First-principles data

1. Cu₆PbO₅ (space group I4mm): PBE ρ 7.316 g/cm3, average distance from each atom to its closest neighbor 2.048 Å, a 6.823 Å, unit cell dimension c 6.519 Å, mean first-shell distance at the Cu site 2.238 Å
2. WCoCuAl (space group P4mm): AM05 electronic density of states near the Fermi level (within about 0.2 eV) 0.559 states/eV per atom, mean magnitude of the group velocity on the Fermi surface 3.623 10⁵ m/s
3. SnW₂S₃Se₃, isolated sheet: PBEsol enthalpy of formation -0.3 eV atom⁻¹
4. SrPbHf₂O₆ (space group P4/mmm): PBEsol single-crystal elastic constant C33 365.9 GPa, single-crystal elastic constant C44 77.32 GPa, ν_VRH 0.267, speed of sound (longitudinal, polycrystalline) 5.867 km s⁻¹, transverse elastic wave velocity in the polycrystal 3.308 km s⁻¹, Debye temperature Θ_D from the average sound velocity 456.9 K
5. HfZr3Si4 (space group Pm): r2SCAN calculated energy gap 0.0 eV
6. PbZrO₃ (lead zirconium oxide) (space group P4mm): HSE06 calculated energy gap 3.1 eV
7. TiWO₅ (space group Cc), (100) plane strained biaxially by +2.4%: PBE hole effective mass (harmonic mean over directions) 3.228 m_e, strain energy 8.088 meV atom⁻¹, mean in-plane stress σ_∥ (positive = tensile) 4.644 GPa
8. Ni₄Al₂BiSb (space group Pm), +0.5% uniaxial strain parallel to [001]: LDA longest Ni–X distance (X = first-shell neighbor) 3.051 Å, ⟨ε_⊥⟩ -0.174 %
9. CuSi₂ (space group I4/mcm): PET-OMat-S (machine-learned potential) polycrystalline shear modulus in the Voigt-Reuss-Hill approximation 18.10 GPa, isotropic Young's modulus in the Voigt–Reuss–Hill (VRH) scheme 51.36 GPa, single-crystal elastic constant C11 166.0 GPa, single-crystal elastic constant C12 67.94 GPa, single-crystal elastic constant C13 78.43 GPa, single-crystal elastic constant C33 164.9 GPa
10. SrNi₂Ge₂ (space group I4/mmm), lattice parameters set to LaNi₂Ge₂ values: r2SCAN electronic density of states near the Fermi level (within about 0.2 eV) 0.598 states/eV per atom
11. MnFe₂Pd₄Co₅ (space group Pmm2): TPSS electronic density of states near the Fermi level (within about 0.4 eV) 0.875 states/eV per atom, spin polarization near the Fermi level -49.58 %, highest spin moment of any atom 3.592 μB
12. FeCoPdNi (space group Pmmm): EAM (force field) average volume per atom 12 Å³/atom
13. TlHg3O2 (space group Pmma): PBE+D3(BJ) calculated energy gap 0.0 eV
14. Li2HgGeO4 (space group C2221), -1.5% uniaxial strain along [010]: PBEsol calculated energy gap 1.5 eV
15. rutile-type iridium dioxide, +2% uniaxial strain parallel to [001]: MACE-MPA-0 (machine-learned potential) average volume per atom 11 Å³/atom; vs measured: unstrained IrO2 (P42/mnm): volume = 10.68 Å³/atom (diffraction)
16. SiGe₇ (space group Pmm2): PBE longest Si–X distance (X = first-shell neighbor) 2.451 Å
17. Ga2Al4As3Sb3 (space group Cm), -1.5% biaxial strain in the (100) plane: PBEsol strain energy 3.577 meV atom⁻¹, mean in-plane stress σ_∥ (positive = tensile) -1.473 GPa
18. MoPtNiAl₃ (space group Amm2), +2.4% uniaxial strain parallel to [100]: LDA electronic density of states near the Fermi level (within about 0.2 eV) 0.604 states/eV per atom
19. MoZrSe₄ (space group P-6m2), (0001) plane strained biaxially by +2%: rev-vdW-DF2 a 3.560 Å, unit cell dimension c 12.79 Å, ρ 5.952 g/cm3, average distance from each atom to its closest neighbor 2.643 Å, d_min(Se–first shell) 2.602 Å, longest Se–X distance (X = first-shell neighbor) 2.684 Å
20. hcp gold (space group P6₃/mmc), (11-20) plane strained biaxially by +1%: SevenNet-l3i5 (machine-learned potential) wavenumber of the lowest-lying optical phonon at the Brillouin zone centre (negative if imaginary) 25.24 cm^-1
21. ScBiSe₂Te (space group R3m): PBE+D3(BJ) ρ 6.578 g/cm3, average distance from each atom to its closest neighbor 2.823 Å, a 4.040 Å, unit cell dimension c 28.90 Å, average Bi-site bond length (6 nearest neighbors) 2.980 Å
22. Zn2PBr, sheet, +1.5% uniaxial strain along a shortest lattice vector, other dimensions held: revPBE+SOC (remark: doubtful) electron affinity χ 3.8 eV
23. Sr2HfTiO6 (space group I4/m), +3.6% biaxial strain in the (001) plane: PBEsol mean in-plane stress σ_∥ (positive = tensile) 10.25 GPa
24. TiO (titanium(II) oxide) (space group P4₂/mmc), P = 10 GPa: WC mean magnitude of the group velocity on the Fermi surface 2.148 10⁵ m/s